compound; space group; system; theory; remark; result; expt.
LaPd4Au; Cmmm, No. 65; -; HSE06; -; density of states within about 0.2 eV of the Fermi level 0.246 states/eV per atom; -
Ge2Sb2S2Te3; R3m; -; r2SCAN+rVV10; without LO-TO splitting; highest zone-center phonon frequency 245 cm-1; -
CaHgO2; R-3m, No. 166; uniaxially strained by +1.5% along [11-20]; DD-r2SCANH; -; calculated smallest direct gap 5.277 eV; -
iridium monoboride; P63/mmc, No. 194; -; sX-LDA; -; calculated band gap 0.00 eV; -
lead metastannate; R-3, No. 148; -; MS0; -; volume 17.1 Å³/atom; PbSnO3 (Fd-3m): volume 15.39 Å³/atom (diffraction)
FrKBr2; R-3m, No. 166; constrained to the FrKCl2 lattice; r2SCAN; -; "lowest optical phonon at the zone centre (negative if imaginary) 65.58 cm⁻¹; mean electronic relative permittivity 2.728; long-wavelength refractive index (mean over directions) 1.652; birefringence (extraordinary less ordinary index) 0.016"; -
SrNiSeO6; P312, No. 149; pressurized to 2 GPa; SG4; doubtful; "mean electronic relative permittivity 5.873; long-wavelength refractive index (mean over directions) 2.423"; -
ordered Sn0.5Ge0.5S0.5Se0.5; Pmn21, No. 31; -; LDA; -; volume 22.4 Å³/atom; -
YAl3O6; R3, No. 146; uniaxially strained by +0.75% along [0001]; PET-OMAD-S (machine-learned potential); -; volume 9.7 Å³/atom; -
HfSn2S3Se3; R3, No. 146; -; OFR2; -; mean electron effective mass 0.51 m_e; -
Ti3Cr2Si2C7; R3m, No. 160; constrained to the Ti3Mo2Si2C7 lattice; HISS; -; net magnetic moment 0.29 μB/atom; -
Sc4SnO8; C2/m, No. 12; -; B3LYP; -; calculated smallest direct gap 5.579 eV; -
ScAgSeTe; R-3m, No. 166; pressurized to 1.5 GPa; r2SCAN; -; static dielectric constant 23.7; -
ZrSnTe4; I-4, No. 82; -; PBEsol; doubtful: the gap is so narrow that the bands may be crossed or inverted; calculated smallest direct gap 0.542 eV; -
ordered TiSi0.5Ge0.5; P2/m, No. 10; -; r2SCAN; -; "lattice constant a 2.862 Å; lattice constant b 3.773 Å; lattice constant c 5.727 Å; density 5.365 g/cm³; mean distance to the nearest neighbour 2.612 Å; β of the conventional cell 100.5 °"; -
Zr2TaRu6Sn3; Cmmm, No. 65; -; HSE06; -; volume 16.4 Å³/atom; -
NaAg2AuS2; C2/m, No. 12; -; HSE12; -; volume 28.1 Å³/atom; -
Mg2ScSn; P4/mmm; -; BEEF-vdW; -; formation energy -0.35 eV/atom; -
Cu8Co; I4/mmm; -; r2SCAN; -; formation energy 0.05 eV/atom; -
Y2AgSn; Fm-3m; -; vdW-DF-cx; -; lowest optical phonon at the zone centre (negative if imaginary) 83.60 cm⁻¹; -
GaAl6P7; I-4m2, No. 119; -; PET-OMat-S (machine-learned potential); -; "elastic constant C44 61.29 GPa; Poisson's ratio (Hill average) 0.253; Vickers hardness (empirical estimate) 7.221 GPa; longitudinal speed of sound in a polycrystal 7.539 km/s; transverse speed of sound in a polycrystal 4.333 km/s; elastic Debye temperature 520.3 K"; -
ordered Ba0.5Ca0.5Ge2O5; P1, No. 1; -; PBEsol; without LO-TO splitting; highest zone-center phonon frequency 815 cm-1; -
Sn2PtSe6; P-31m, No. 162; (0001) biaxial strain, ε = +1.5%; rVV10; -; volume 26.0 Å³/atom; -
ScPdGa5; P4/mmm; -; r2SCAN; -; density of states within about 0.2 eV of the Fermi level 0.312 states/eV per atom; -
CaZrBi2; R-3m; -; r2SCAN; -; "density of states within about 0.2 eV of the Fermi level 0.219 states/eV per atom; mean Fermi velocity 5.539 10⁵ m/s"; -
Sr2Sc2O5; C2/m, No. 12; -; r2SCAN; without LO-TO splitting; highest zone-center phonon frequency 610 cm-1; -
Mg4GeSe5; I4/m, No. 87; -; HSE06; -; volume 20.9 Å³/atom; -
PtNiGeSi; Pmm2, No. 25; pressurized to 7.5 GPa; PBEsol; without LO-TO splitting; highest zone-center phonon frequency 408 cm-1; -
B2 ruthenium aluminide; Pm-3m, No. 221; uniaxially strained by -4.5% along [111]; r2SCAN; -; "density of states within about 0.2 eV of the Fermi level 0.720 states/eV per atom; mean Fermi velocity 5.960 10⁵ m/s; Drude plasma energy (mean over directions) 8.124 eV; Drude plasma energy (in the basal plane) 8.061 eV; Drude plasma energy (along c) 8.250 eV; resistivity times mean free path, ρλ (mean over directions) 5.565 10⁻¹⁶ Ω m²"; -
Ca2CdTeO6; R3, No. 146; -; r2SCAN+D4; -; volume 13.1 Å³/atom; -
Li2TeIBr5; Cm, No. 8; uniaxially strained by +2% along [100]; optB88-vdW; -; lowest optical phonon at the zone centre (negative if imaginary) 56.78 cm⁻¹; -
LaCuAuAg; R3m, No. 160; -; r2SCAN; -; calculated band gap 0.00 eV; -